FeRh4ZnCd2 in P4/mmm was studied in rVV10 (remark: not the ground state; without LO-TO splitting), where its highest-frequency Γ mode without LO–TO splitting equals 226 cm⁻¹.
Within PET-OMat-S (machine-learned potential), monoclinic AlNbO4 (ε_[010] = -0.8%, uniaxial) is found to have an atomic volume of 12.2 Å^3/atom.
Mg2HfGeO6 in R3 was studied in PET-MAD-S 1.6+D3(BJ) (machine-learned potential), where its atomic volume equals 10.4 Å^3/atom.
Within r²SCAN, monoclinic Zr3Pt2Ni in P2_1/m is found to have a formation enthalpy of -0.95 eV/atom.
When CrF3 (R-3c) is measured, the ordered moment is 3 μB (for Cr, 4.2 K). Within r²SCAN, cubic CrF3 in Pm-3m is found to have a density of states N(E) averaged over approximately EF ± 0.2 eV of 0.518 states/eV per atom, an avg. Fermi velocity vF of 2.311 10⁵ m/s, a spin polarization near EF of 99.70 % and a maximum local spin moment of 3.070 Bohr magnetons.
monoclinic Ag2ZnSiSSe3 in Cm (Cm-type order, 50% pairs of dissimilar atoms) was studied in PET-OMAD-S (machine-learned potential), where its atomic volume equals 22.7 Å^3/atom.
As measured, Mn2O3 (Ia-3) has a volume of 10.44 Å³/atom (diffraction). alpha-Mn2O3 in Ia-3 was studied in MACE-MPA-0 (machine-learned potential), where its atomic volume equals 11.2 Å^3/atom.
Within r²SCAN, tetragonal ordered Cs0.5Rb0.5CaAs in P4mm is found to have a formation enthalpy of -1.05 eV/atom.